Computed values

At the GGA-PBE level, CsRbCl2 in P-3m1 shows a B_0 of 13 GPa.
At the SCAN level, zinc-blende Si0.5Ge0.5 shows a B_0 of 85 GPa.
According to PBE+D3(BJ), CdHgSSe in P3m1 has a B_0 of 53 GPa.
According to SevenNet-0 (machine-learned potential), Be3ZnO3S in Pm has a B_0 of 104 GPa.
At the GGA-PBEsol level, face-centered cubic nickel shows a B_0 of 227 GPa. In experiments on it, the bulk modulus is 183 GPa (isothermal).
According to PET-OMat-S (machine-learned potential), Al2GaP2As in Cm has a B_0 of 73 GPa.
According to PET-OMAD-S (machine-learned potential), SnPbSSe in R3m has a B_0 of 52 GPa.
According to SevenNet-0 (machine-learned potential), Ba2NbSnO6 in P4/mmm has a B_0 of 116 GPa.
At the MACE-MPA-0+D3(BJ) (machine-learned potential) level, ordered InP0.5Sb0.5 in P-4m2 shows a B_0 of 54 GPa.
According to GGA-PBE, rock-salt vanadium mononitride has a B_0 of 316 GPa. Measurements on VN (Fm-3m) find a bulk modulus of 267.7 GPa (film, from elastic constants measured by line-focus acoustic microscopy).
According to MACE-MPA-0 (machine-learned potential), Cu5AgSn2 in Pmm2 has a B_0 of 94 GPa.
According to GGA-PBE, 2H-germanium has a B_0 of 58 GPa. When Ge (Fd-3m) is measured, the bulk modulus is 76 GPa (isotropic aggregate from single-crystal data).
According to PET-OMat-S (machine-learned potential), Ta2Nb2WSi5 in R-3m has a B_0 of 152 GPa.
According to EAM (force field), Ta2Ag in P-3m1 (remark: doubtful: it relaxed to a cell whose proportions differ from the given one's by over 8%) has a B_0 of 163 GPa.
According to EAM (force field), FeNi2 in I4/mmm has a B_0 of 278 GPa.
At the SevenNet-l3i5 (machine-learned potential) level, BaSc4Si3 in P4/mmm shows a B_0 of 64 GPa.